With HSE06+D3, we obtain for CdSe (P3_221) a mean atomic volume of 23.6 Å³/atom. Experimentally, CdSe (P63mc) has a volume of 28.05 Å³/atom (diffraction).
Calculations on La4Rh3Si (Pmm2) with r2SCAN meta-GGA yield a mean atomic volume of 24.4 Å³/atom.
With r2SCAN+U, we obtain for Ti5Mn3Li4O16 (Cm) a mean atomic volume of 10.4 Å³/atom.
Calculations on SnCdCu2Te2S2 (C2) with HSE06 hybrid DFT yield a mean atomic volume of 25.7 Å³/atom.
Calculations on HfBa2O4 (I4/mmm) with B3LYP yield a mean atomic volume of 17.2 Å³/atom.
Calculations on RhNi2S4 (Imma) with r2SCAN+rVV10 yield a mean atomic volume of 15.3 Å³/atom.
With r2SCAN meta-GGA, we obtain for ZrCa2F8 (P-42_1c) a mean atomic volume of 13.6 Å³/atom.
Calculations on Rh4Ru5 (I4/mmm) with r2SCAN+rVV10 yield a mean atomic volume of 13.5 Å³/atom.
With r2SCAN+D4, we obtain for P4S3 (Pnma) a mean atomic volume of 24.9 Å³/atom.
With r2SCAN meta-GGA, we obtain for Ga2MgGeN4 (I-4) a mean atomic volume of 11.5 Å³/atom.
With r2SCAN meta-GGA, we obtain for Al2GaFe5 (I4/mmm) (treated as non-magnetic) a mean atomic volume of 11.1 Å³/atom.
Calculations on beta-NbON with r2SCAN+rVV10 yield a mean atomic volume of 10.7 Å³/atom. Measurements on NbON (P21/c) find a volume of 10.65 Å³/atom (diffraction).